With rMGGAC, we obtain for Ta2Pt9Ni [P4/mmm] an electronic density of states near the Fermi level (within about 0.4 eV) of 0.498 states/eV per atom, a spin polarization P close to the Fermi level of -33.71 % and a largest local spin magnetic moment μ_spin of 1.065 μB.
Calculations on YRu4Si6 [I-42m] (-3% uniaxial strain along [110]) with DFT-r2SCAN yield an electronic density of states near the Fermi level (within about 0.4 eV) of 0.339 states/eV per atom, a strain energy of 9.917 meV atom⁻¹ and a σ (uniaxial, tension positive) of -6.647 GPa.
Calculations on orthorhombic La3Cu [Pnma] with DFT-r2SCAN yield an electronic density of states near the Fermi level (within about 0.4 eV) of 1.177 states/eV per atom.
With DFT-PBEsol, we obtain for cubic TiFePtZn [F-43m] an electronic density of states near the Fermi level (within about 0.4 eV) of 0.386 states/eV per atom and a highest phonon frequency at q = 0 for the cell used in the calculation of 314.5 1/cm.
Calculations on trigonal Ca3Ag2Sn2As4 [P-3m1] (+1% (0001) biaxial strain, out-of-plane dimension fixed) with DFT (LDA) yield an electronic density of states near the Fermi level (within about 0.4 eV) of 0.155 states/eV per atom.
Calculations on hexagonal Mn3GeSn2 [P6/mmm] (ferromagnetically ordered) with DFT (LDA) yield an electronic density of states near the Fermi level (within about 0.4 eV) of 0.899 states/eV per atom, a spin polarization P close to the Fermi level of 8.67 % and a largest local spin magnetic moment μ_spin of 2.176 μB.
With DFT (LDA), we obtain for monoclinic BaTa3O8 [C2/m] an electronic density of states near the Fermi level (within about 0.4 eV) of 0.389 states/eV per atom.
Calculations on Cd3Zn3SeTe5 [P2/m] (at 6 GPa) with MS-PBEl yield an electronic density of states near the Fermi level (within about 0.4 eV) of 0.355 states/eV per atom.
With DFT (LDA), we obtain for W2MnPd9 [P4/mmm] an electronic density of states near the Fermi level (within about 0.4 eV) of 0.957 states/eV per atom, a spin polarization P close to the Fermi level of -1.53 % and a largest local spin magnetic moment μ_spin of 3.951 μB.
With DFT-PBEsol, we obtain for monoclinic Cd6SSe4Te [Cm] (at p = 4.5 GPa) an electronic density of states near the Fermi level (within about 0.4 eV) of 0.234 states/eV per atom.
With r2SCAN+D3(BJ), we obtain for orthorhombic Ta2MoWS8 [Pmm2] an electronic density of states near the Fermi level (within about 0.4 eV) of 0.414 states/eV per atom.
With DFT-HSE06, we obtain for orthorhombic In4HgTe3 [Fmmm] an electronic density of states near the Fermi level (within about 0.4 eV) of 0.449 states/eV per atom.
With mBEEF, we obtain for AuCu3-type UPb3 [Pm-3m] an electronic density of states near the Fermi level (within about 0.4 eV) of 1.865 states/eV per atom and a largest local spin magnetic moment μ_spin of 2.781 μB. As measured, UPb3 (Pm-3m) has an ordered moment of 1.7 μB (polycrystal, for U, 4.2 K, powder neutron diffraction).
Calculations on trigonal SnTa3Se6Te2 [P3m1] (at p = 4.5 GPa) with N12-SX yield an electronic density of states near the Fermi level (within about 0.4 eV) of 0.410 states/eV per atom.
With DFT-r2SCAN, we obtain for Tl-2212 (Ba2CaCu2Tl2O8) (uniaxial strain ε = +1.6% along [100]) an electronic density of states near the Fermi level (within about 0.4 eV) of 0.139 states/eV per atom, a strain energy of 1.266 meV atom⁻¹ and a σ (uniaxial, tension positive) of 1.965 GPa.
With r2SCAN+rVV10, we obtain for orthorhombic YInIr2O7 [Imma] an electronic density of states near the Fermi level (within about 0.4 eV) of 0.421 states/eV per atom.
Calculations on tetragonal Zn6CTeCl6 [P4/mmm] with DFT (LDA) yield an electronic density of states near the Fermi level (within about 0.4 eV) of 0.182 states/eV per atom.
With HISS, we obtain for triclinic AgSb2Br12 [P-1] (-1.2% (001) biaxial strain) an electronic density of states near the Fermi level (within about 0.4 eV) of 0.200 states/eV per atom.
Calculations on tetragonal MnPtCu2 [I4/mmm] (parallel magnetic moments) with r2SCAN-L yield an electronic density of states near the Fermi level (within about 0.4 eV) of 0.389 states/eV per atom, a spin polarization P close to the Fermi level of -13.82 % and a largest local spin magnetic moment μ_spin of 3.879 μB.
With DFT-HSE06, we obtain for monoclinic Co2Cu5Ni5 [C2/m] (remark: doubtful: the average over energy may be far from the value at the Fermi level itself, and can even change the other way) an electronic density of states near the Fermi level (within about 0.4 eV) of 0.265 states/eV per atom.
Calculations on Ti3C2Si MAX phase (at p = 6 GPa) with mTASK yield an electronic density of states near the Fermi level (within about 0.4 eV) of 0.270 states/eV per atom.
With mTASK, we obtain for rhombohedral In6C3N2 [R-3m] an electronic density of states near the Fermi level (within about 0.4 eV) of 0.077 states/eV per atom.
Calculations on monoclinic LaY5As6 [C2/m] with DFT-HSE06 yield an electronic density of states near the Fermi level (within about 0.4 eV) of 0.063 states/eV per atom.
Calculations on rhombohedral Ag4Co3IrTe8 [R-3m] with DFT-PBEsol yield an electronic density of states near the Fermi level (within about 0.4 eV) of 0.420 states/eV per atom.
With DFT (LDA), we obtain for cubic Ti2MnFe [Fm-3m] an electronic density of states near the Fermi level (within about 0.4 eV) of 0.836 states/eV per atom, a spin polarization P close to the Fermi level of -9.21 % and a largest local spin magnetic moment μ_spin of 0.173 μB.
With DFT-r2SCAN, we obtain for tetragonal CrCu3 [I4/mmm] (cell parameters taken from CrAl3) an electronic density of states near the Fermi level (within about 0.4 eV) of 0.364 states/eV per atom, a VRH shear modulus G of 26.09 GPa, an E_Hill of 66.72 GPa, a largest local spin magnetic moment μ_spin of 3.777 μB and a ν_VRH of 0.279.
With AM05, we obtain for MgIrAgIn [P-43m] an electronic density of states near the Fermi level (within about 0.4 eV) of 0.371 states/eV per atom.
Calculations on triclinic SnSeTe [P1] with optPBE-vdW yield an electronic density of states near the Fermi level (within about 0.4 eV) of 0.509 states/eV per atom.
Calculations on monoclinic Zn3SnPb2As3Sb3 [Cm] with DFT-HSE06 yield an electronic density of states near the Fermi level (within about 0.4 eV) of 0.055 states/eV per atom.
With EV93, we obtain for orthorhombic Hf3Ru4Ge4 [Immm] an electronic density of states near the Fermi level (within about 0.4 eV) of 0.643 states/eV per atom.
Calculations on orthorhombic Zr2WReS8 [Pmm2] (applied [100]–[001] shear of +4.5%) with DFT (LDA) yield an electronic density of states near the Fermi level (within about 0.4 eV) of 0.422 states/eV per atom.
With OFR2, we obtain for trigonal ordered Sn0.5625Si0.4375 [P3m1] an electronic density of states near the Fermi level (within about 0.4 eV) of 0.158 states/eV per atom.